First-principles data

Ga2Al4As3N3 (P3m1) | vdW-DF-C09 (remark: doubtful: it includes the strain energy of another functional's geometry) | formation energy from the elements -0.56 eV atom⁻¹
ZrNbV2Ge2 (P4mm) | PBEsol | formation energy from the elements -0.62 eV atom⁻¹
YSc4Ni5 (P4/mmm), constrained to the YSc4Ir5 lattice | vdW-DF2 | calculated band gap 0.00 eV
Li2SnF6 (R3) | PBEsol+D3 | V/N 11.8 A^3/atom
C10H12N2 (P21/c), at 2 GPa | rVV10 | V/N 7.7 A^3/atom [expt.: C10H12N2 (P21/c) at ambient pressure: volume 9.28 Å³/atom (298 K, diffraction)]
C20H10Cl8O4 (P-1) | SevenNet-l3i5+D3(BJ) (machine-learned potential) | V/N 12.8 A^3/atom
La2SnBr2 (R-3m), +2% equibiaxial strain in (0001) | PET-OMat-S+D3(BJ) (machine-learned potential) | V/N 35.5 A^3/atom
SrO2 (Pnma), pressure: 10 GPa | r2SCAN (remark: doubtful) | hole conductivity effective mass (directional harmonic mean) 1.893 m₀
ordered TiTa0.5Nb0.5Co6 (P4/mmm) | PBEsol | V/N 11.2 A^3/atom
Cu2MgSnSTe3 (Cm) | r2SCAN (remark: doubtful) | electron effective mass m* 0.10 m₀
MgCd3Se2Te2 (Cmmm) | BEEF-vdW | 589 nm reflectivity 39.42 % | n at 589 nm 4.086 | optical extinction coefficient at a wavelength of 589 nm 1.055 | n at 193 nm 1.391 | optical extinction coefficient at a wavelength of 193 nm 1.726
SnPtSSe3 (P3m1), shear strain of +2.25% between the [0001] and [11-20] directions | LDA (remark: doubtful: the gap is so narrow that the bands may be crossed or inverted) | calculated band gap 0.11 eV
Pd3S (Cmcm), +3% uniaxial strain along [100] | PBEsol | density of states N(E) averaged over approximately E_F ± 0.2 eV 0.420 states/eV per atom | strain energy 4.451 meV per atom | uniaxial tensile stress (negative in compression) 2.835 GPa
ordered Sn1.5Ge0.5C5 (R3m) | r2SCAN | V/N 11.2 A^3/atom
Mg3La3Pt2Ag (P-62m) | r2SCAN | density of states N(E) averaged over approximately E_F ± 0.2 eV 0.718 states/eV per atom
YHfNi2 (P4/mmm), on the lattice of YHfIr2 | revTPSS | density of states N(E) averaged over approximately E_F ± 0.2 eV 0.725 states/eV per atom | average band velocity magnitude at E_F 3.891 10⁵ m/s
Co6BSnPb (P4/nmm) | SevenNet-l3i5 (machine-learned potential) | formation energy from the elements -0.04 eV atom⁻¹
Ca2TeF2 (P-3m1), -0.5% equibiaxial strain in (11-20) | DD-r2SCANH | calculated band gap 3.28 eV
NiAl4 (I4/m) | LDA | density of states N(E) averaged over approximately E_F ± 0.2 eV 0.405 states/eV per atom
Cu2HgTiSeTe3 (Cm) | SevenNet-0 (machine-learned potential) | formation energy from the elements -0.31 eV atom⁻¹
Ag4SnTe4 (I-42m) | PBEsol | density of states N(E) averaged over approximately E_F ± 0.2 eV 0.462 states/eV per atom
IrCoNi2Al4 (Amm2) | PBEsol | total magnetic moment per atom 0.04 μB per atom
CoPd3Au2Sn8 (Pm) | PET-OMat-S (machine-learned potential) | lowest ω_opt(Γ) (< 0 if imaginary) 40.50 cm-1
K3Na2AuO2Te (P-4m2), +1% equibiaxial strain in (001) | LDA | V/N 25.2 A^3/atom
TiS2, nanosheet | r2SCAN | CBM depth below vacuum 5.75 eV
C8H10 (P21/c), pressure: 3 GPa | PET-OMat-S+D3(BJ) (machine-learned potential) | V/N 7.3 A^3/atom [expt.: C8H10 (P21/c) at ambient pressure: volume 9.18 Å³/atom (160 K, diffraction)]
Mg3Y3PtAgAl (P-6) | LDA (remark: doubtful) | density of states N(E) averaged over approximately E_F ± 0.2 eV 0.793 states/eV per atom
Ti2AgAl3 (P63/mmc) | vdW-DF-C09 (remark: doubtful: it includes the strain energy of another functional's geometry) | formation energy from the elements -0.29 eV atom⁻¹
TlHBr2 (I4/mcm) | HSE06 | single-crystal elastic constant C33 15.69 GPa | single-crystal elastic constant C44 4.71 GPa | isotropic Poisson ratio (VRH) 0.310 | speed of sound (longitudinal, polycrystalline) 2.032 km/s | isotropic aggregate V_S 1.066 km/s | elastic-constant Debye temperature T_D 115.0 K
C6H2Cl2N2O (P212121) | LDA (remark: doubtful: it includes the strain energy of another functional's geometry) | formation energy from the elements -0.01 eV atom⁻¹
RuIrNi3Al5 (P1) | PET-OMat-S (machine-learned potential) | V/N 13.8 A^3/atom
Na2MoOCl5 (I4mm) | HSE06 | V/N 29.4 A^3/atom